{"formula": "MgCdS2O8", "sg": "Amm2", "case": "N-for-O substitution (site 2 of 4), 6.25% N", "xc": "PBE+D3", "calculated widest gap near the Fermi level [eV]": 2.596, "calculated gap between filled and empty levels [eV]": 1.101}
{"formula": "FeAsS (010) surface", "sg": "P21/c", "case": "5.6 Å film", "xc": "SevenNet-l3i5 (machine-learned potential)", "surface energy [J/m2]": 1.01}
{"formula": "GeSi2", "sg": "P3m1", "case": "Sb-for-Ge substitution (site 1 of 4), 1 in 12", "xc": "PBEsol", "calculated widest gap near the Fermi level [eV]": 0.350, "calculated gap between filled and empty levels [eV]": 0.000}
{"formula": "Ag5CuSn6", "sg": "R-3", "xc": "LAK", "density of states within about 0.4 eV of the Fermi level [states/eV per atom]": 0.353}
{"formula": "Sr5Ta2Nb2O15", "sg": "P-3m1", "xc": "r2SCAN", "energy of formation [eV/atom]": -3.27}
{"formula": "Hf2Ti2C3N", "sg": "R-3m", "case": "neutral native C interstitial, 32-atom cell, from the pure elements", "xc": "r²SCAN+rVV10", "remark": "doubtful: it includes the strain energy of another functional's geometry", "defect formation energy [eV]": 4.45}
{"formula": "Mg4TeSe3 (11-20) surface", "sg": "R3m", "case": "10.8 Å film", "xc": "PET-OMAD-S (machine-learned potential)", "surface energy [J/m2]": 0.41}
{"formula": "Sc2O3", "sg": "P-3m1", "case": "(0001) surface, 16.7 Å film", "xc": "r2SCAN", "electron affinity [eV]": 3.06}
{"formula": "NbS2", "sg": "P63mc", "case": "sheet, 1 layer", "xc": "PBEsol", "work function [eV]": 5.33}
{"formula": "KBiF6", "sg": "Ia-3", "case": "Rb substituting for K, 1 in 4", "xc": "PBE0@PBE", "calculated gap between filled and empty levels [eV]": 5.799}
{"formula": "HfSnO4", "sg": "Cmmm", "xc": "PBE", "lattice constant a [Å]": 6.847, "lattice constant b [Å]": 6.897, "lattice constant c [Å]": 3.223, "density [g/cm³]": 7.883, "mean distance to the nearest neighbour [Å]": 2.093, "mean distance from Hf to its 6 nearest neighbours [Å]": 2.091}
{"formula": "4H-Ge", "sg": "P63/mmc", "case": "(0001) surface, 20.0 Å film, hydrogen-capped", "xc": "HSE06", "calculated band gap [eV]": 0.64}
{"formula": "In2AlAsSb2", "sg": "P3m1", "case": "(11-20) surface, 4.5 Å film", "xc": "r2SCAN", "remark": "doubtful: it includes the strain energy of another functional's geometry", "surface energy [J/m2]": 0.36}
{"formula": "CoAg", "case": "(11-20) film, about 8 Å thick ({110} on the underlying cubic axes), with Rh for the outermost Ag", "xc": "LDA", "work function [eV]": 4.84}
{"formula": "SnGe3", "sg": "P3m1", "case": "neutral Sn vacancy (site 2 of 2), 32-atom cell", "xc": "PBE", "remark": "doubtful", "density of states within about 0.4 eV of the Fermi level [states/eV per atom]": 0.240}
{"formula": "Ge11Si", "sg": "P3m1", "xc": "GFN1-xTB (tight binding)", "elastic constant C33 [GPa]": 122.5, "elastic constant C44 [GPa]": 30.77}
{"formula": "WMo (100) surface", "sg": "Cmmm", "case": "7.9 Å film", "xc": "PBE", "surface energy [J/m2]": 3.68}
{"formula": "ScHf3Al12", "sg": "P4mm", "case": "neutral Al vacancy (site 1 of 8), 32-atom cell", "xc": "PBE", "density of states within about 0.4 eV of the Fermi level [states/eV per atom]": 0.345}
{"formula": "In7Te10", "sg": "R32", "xc": "PBE+D3", "remark": "doubtful: it includes the strain energy of another functional's geometry", "energy of formation [eV/atom]": -0.32}
{"formula": "ZrPtSi2", "sg": "Pmn21", "case": "neutral Si vacancy (next to 4 Pt, 3 Si and 3 Zr), 32-atom cell, from the pure elements", "xc": "PBE", "remark": "doubtful: it includes the strain energy of another functional's geometry", "defect formation energy [eV]": 0.00}
{"formula": "Zr3WMo2N6", "sg": "R3", "xc": "RPBE", "density of states within about 0.4 eV of the Fermi level [states/eV per atom]": 0.262}
{"formula": "WMoSe4", "sg": "Pmma", "xc": "PBE+D3(BJ)", "remark": "doubtful", "mean electron mass [m_e]": 0.63}
{"formula": "PdNi2 (11-20) surface", "sg": "P-3m1", "case": "6.5 Å film", "xc": "SevenNet-l3i5 (machine-learned potential)", "surface energy [J/m2]": 1.90}
{"formula": "LaB6", "sg": "Pm-3m", "case": "neutral H interstitial, 28-atom cell, La-rich", "xc": "rSCAN", "remark": "doubtful: it includes the strain energy of another functional's geometry", "defect formation energy [eV]": 1.39}
{"formula": "HfTaNbC3", "sg": "I4mm", "case": "neutral C vacancy (next to 1 Hf, 1 Nb and 4 Ta), 30-atom cell", "xc": "PBE", "mean outward shift of the defect site's first shell of neighbours [Å]": 0.102, "largest shift of a host atom [Å]": 0.126}
{"formula": "TiNiGe2 (100) surface", "sg": "Pmn21", "case": "3.9 Å film", "xc": "PBE", "work function [eV]": 4.43}
{"formula": "AlGaO3 (0001) surface", "sg": "R-3", "case": "17.7 Å film", "xc": "HSE06@PBE", "calculated smallest direct gap [eV]": 5.602, "experiment": "AlGaO3 (alloy, R-3c): band gap = 6.45 eV (film, XPS energy-loss onset)"}
{"formula": "TiPtSi", "sg": "Pnma", "case": "(010) surface, 9.5 Å film", "xc": "PBE", "work function [eV]": 4.65}
{"formula": "Rh2Sn (100) surface", "sg": "Pnma", "case": "8.3 Å film", "xc": "PBEsol", "surface energy [J/m2]": 1.74}
{"formula": "NaTiSi2O6", "sg": "C2/c", "case": "neutral Ti vacancy, 40-atom cell", "xc": "PBE", "mean outward shift of the defect site's first shell of neighbours [Å]": 0.147, "largest shift of a host atom [Å]": 0.652}
{"formula": "Ga5Al2PAs6", "sg": "Cm", "case": "Sb substituting for As (site 5 of 6), 1 in 18", "xc": "HSE06@PBE", "calculated widest gap near the Fermi level [eV]": 1.399, "calculated gap between filled and empty levels [eV]": 1.399}
{"formula": "NbMo", "case": "(100) film, about 8 Å thick, with W for the outermost Mo", "xc": "RPBE", "work function [eV]": 3.67}